Simulation summary

Formula; Symmetry; Theory; Volume [Å³/atom]; experiment
Ir₂CoSi (iridium cobalt silicide); Cmcm; r2SCAN; 13.0; -
Sr₂PdGe₂ (strontium palladium germanide); C2/m; r2SCAN; 25.9; -
SrPdBi₂ intermetallic; P4/nmm; r2SCAN+rVV10; 28.2; -
cadmium selenide; Pm3̄n; r2SCAN+rVV10; 35.4; CdSe (P63mc): volume 28.05 Å³/atom (diffraction)
Ba₆Bi₂Al₁₂O₂₇ (barium bismuth aluminum oxide); R3; r2SCAN; 15.1; -
Sr₂AgAu intermetallic; Amm2; r2SCAN; 30.4; -
Ca2Pt3Ge2; C2/m; r2SCAN; 19.2; -
Cu2PuS3; P21/m; r2SCAN+rVV10; 19.1; -
Sr₂LaMn₃O₉ (strontium lanthanum manganese oxide); C2/c; r2SCAN+U; 11.4; -
CaFeIrP₂ (calcium iron iridium phosphide); I4̄m2; r2SCAN; 15.7; -
Ba₂Sr₇Ca₂ intermetallic; C2/m; r2SCAN; 56.9; -
CsSr2TaO5; Immm; r2SCAN; 16.5; -